Computed values

formula, space group, case, expt., functional, theoretical smallest direct gap [eV]
Sb2STe2, -, "sheet, +1.5% biaxial strain in its plane", -, DFT-HSE06, 1.160
rutile-type silicon dioxide, -, -, "optical gap 8.75 eV (single crystal, 290 K, optical absorption threshold)", PBE0@PBE, 8.588
zinc-blende SiGe, "F-43m, no. 216", shear strain of +2.25% between the [110] and [001] directions, -, GW (G₀W₀@PBE), 2.397
Cu2Sc2S3Se, "C2, no. 5", "uniaxial [100] strain of -3%, laterally clamped", -, DFT (LDA), 1.253